Simulation summary

Experimentally, InSb2Se4Br (C2/m) has a band gap of 1.35 eV (UV-vis diffuse reflectance). With evGW0, we obtain for InSb2Se4Br (C2/m) (geometry: r2SCAN-rVV10) a calculated band-gap energy of 1.77 eV.

Measurements on NdTe2 (P4/nmm) find a band gap of 0.48 eV. Calculations on NdTe2 (neodymium ditelluride) (P4/nmm) with r²SCAN (remark: 4f levels left out) yield a calculated band-gap energy of 0.00 eV.

Experiment gives MnPSe3 (R-3) an optical gap of 2.27 eV (at an unstated temperature, by optical absorption). With vdW-DF2, we obtain for MnPSe3 (manganese selenophosphate) (R-3) a calculated band-gap energy of 0.96 eV.

Calculations on orthorhombic Ba2SiO4 (Pnma) (on the r2SCAN structure) with HISS yield a calculated band-gap energy of 7.23 eV.

Measurements on Cs2AgF4 (phase not stated) find an optical gap of 2.2 eV (optical absorption). With B3LYP, we obtain for Cs2AgF4 (Cmce) a calculated band-gap energy of 2.78 eV.

In experiments on GeSe (Pnma), the band gap is 1.2 eV (optical). With an optimally tuned hybrid with spin-orbit coupling, we obtain for alpha-germanium(II) selenide (Pnma) (geometry: r2SCAN-rVV10) a calculated band-gap energy of 1.37 eV.

Calculations on β-Na2S2 (P63/mmc) with vdW-DF2 yield a calculated band-gap energy of 1.02 eV.

Calculations on rocksalt barium monotelluride (geometry: r2SCAN-rVV10) with B3LYP yield a calculated band-gap energy of 2.81 eV.

With HSE06+D3, we obtain for NaFeO2 (sodium ferrite) (Pna21) a calculated band-gap energy of 4.70 eV.

When BaCuTeF (P4/nmm) is measured, the band gap is 2.3 eV (298 K, bulk sample). Calculations on BaCuTeF (P4/nmm) with r²SCAN yield a calculated band-gap energy of 1.23 eV.

As measured, CeN (Fm-3m) has a band gap of 0 eV (a metal, no gap). Calculations on rocksalt cerium(III) nitride with revPBE+D3 yield a calculated band-gap energy of 0.00 eV.

In the lab, Si (Fd-3m) shows a band gap of 1.12 eV (diamond structure). Calculations on diamond cubic elemental silicon (geometry: r2SCAN) with HSE06 with spin-orbit coupling yield a calculated band-gap energy of 1.12 eV.

Experiment gives Bi2ZnB2O7 (phase not stated) a band gap of 3.03 eV. Calculations on Bi2ZnB2O7 (Pba2) (on the r2SCAN structure) with HISS yield a calculated band-gap energy of 4.26 eV.

When HgCl2 (Pnma) is measured, the band gap is 4.4 eV. Calculations on HgCl2 (corrosive sublimate) (Pnma) with r2SCANh yield a calculated band-gap energy of 4.06 eV.

Measurements on MgTe (P63mc) find a band gap of 3.49 eV (β, wurtzite, direct). Calculations on wurtzite magnesium telluride (geometry: r2SCAN-rVV10) with QSGW yield a calculated band-gap energy of 4.63 eV.

Experimentally, ZnCo2O4 (Fd-3m) has a band gap of 1.3 eV (film, x-ray photoemission and absorption with optical spectroscopy). With r2SCANh, we obtain for spinel zinc cobaltite a calculated band-gap energy of 3.20 eV.

Calculations on Rb3Nb2AsSe11 (Cc) (geometry: r2SCAN-rVV10) with r2SCAN0 yield a calculated band-gap energy of 2.78 eV.

Measurements on K3SmAs2S8 (C2/c) find a band gap of 2.2 eV (UV/vis/NIR spectroscopy). With HSE06, we obtain for K3SmAs2S8 (C2/c) (on the r2SCAN+rVV10 structure) (remark: 4f levels left out) a calculated band-gap energy of 2.76 eV.

Experiment gives BiMn2O5 (Pbam) a band gap of 1.2 eV (approximate value). With r2SCANh, we obtain for mullite-type BiMn2O5 a calculated band-gap energy of 2.62 eV.

With HSE06, we obtain for CsLu7S11 (Cmce) a calculated band-gap energy of 2.92 eV.

Experiment gives TlGaSe2 (C2/c) a band gap of 1.95 eV (monoclinic, indirect). Calculations on monoclinic thallium gallium selenide (C2/c) with r2SCAN+rVV10, corrected for spin-orbit coupling yield a calculated band-gap energy of 1.29 eV.

Experimentally, ThOS (P4/nmm) has a band gap of 2.22 eV (single crystal, single-crystal optical absorption). Calculations on ThOS (P4/nmm) with r2SCAN0 yield a calculated band-gap energy of 3.01 eV.

When MnI2 (P-3m1) is measured, the band gap is 4.4 eV (film, 1 layer, scanning tunnelling microscopy and spectroscopy). Calculations on MnI2 (manganous iodide) (P-3m1) with SCAN yield a calculated band-gap energy of 2.48 eV.

In the lab, CuI (F-43m) shows a band gap of 2.95 eV (sphalerite, 298 K, direct). Calculations on gamma-copper monoiodide (F-43m) (geometry: r2SCAN-rVV10) with r2SCAN0 yield a calculated band-gap energy of 3.72 eV.